First-principles data

TiNbO4 (space group #65) by PBEsol -> largest local magnetic moment (spin contribution) 0.176 Bohr magnetons
gallium monophosphide (GaP) (space group #166), In incorporated on the Ga sublattice, 1 out of 26 by LDA (remark: doubtful: it includes the strain energy of another functional's geometry) -> energy of substitution 0.50 eV
rhombohedral elemental antimony by PBEsol -> mean atomic volume 29.9 Å³ per atom; vs expt.: volume = 29.99 Å³/atom (78 K, diffraction)
YSc2AlN4 (space group R3m) by PBE (remark: doubtful: the gap is so narrow that the bands may be crossed or inverted) -> computed band gap 0.12 eV
cubic perovskite barium zirconium oxide, neutral Ba-on-Zr antisite defect, 35-atom host supercell, chemical potentials taken from the elemental phases by PBE -> formation energy 9.27 eV
HfTa2C3 (space group I4/mmm), B substituting for C (next to 4 Hf and 2 Ta), 1 in 15 by PBE -> density of states within about 0.4 eV of the Fermi energy 0.292 states/eV per atom
MnCo2Si, (110) film, about 8 Å thick, with Rh for the outermost Co by r2SCAN -> density of states within about 0.2 eV of the Fermi energy 0.413 states/eV per atom, degree of spin polarisation around E_F 17.81 %, largest local magnetic moment (spin contribution) 3.815 Bohr magnetons
chromium monoboride (CrB) (space group #63), (0 0 1) face, t_film = 10.1 Å by PBEsol -> surface energy 4.32 J m⁻²
ordered Ga0.5Al0.5P0.5Sb0.5 (space group #17) by optB86b-vdW -> electron band mass 0.09 m₀
SrPd2As2 (space group #139) by PBE -> density of states within about 0.4 eV of the Fermi energy 0.453 states/eV per atom
FeSi-type ruthenium monosilicide(0 0 1) surface (space group #198), t_film = 9.4 Å by PBE (remark: doubtful: it includes the strain energy of another functional's geometry) -> surface energy 2.21 J m⁻²
RuCuAl4(11-20) surface (space group #166), t_film = 4.1 Å by r2SCAN (remark: doubtful: it includes the strain energy of another functional's geometry) -> surface energy 1.48 J m⁻²
ordered Zr0.75Ti0.25CoSb (space group #215) by LAK -> hole conductivity effective mass (directional harmonic mean) 1.262 m₀
Ge5Si (space group #186), neutral Ge-on-Si antisite defect, supercell of 48 atoms, under germanium-rich conditions by PBEsol (remark: doubtful: it includes the strain energy of another functional's geometry) -> formation energy 0.15 eV
Janus SnSSe, two-dimensional crystal, N = 3 layers by PBE+D3(BJ) (remark: doubtful) -> electron affinity 5.04 eV
PbTiCl3I3 (space group #143), two-dimensional crystal, 1-layer slab by PBE -> electron affinity 5.12 eV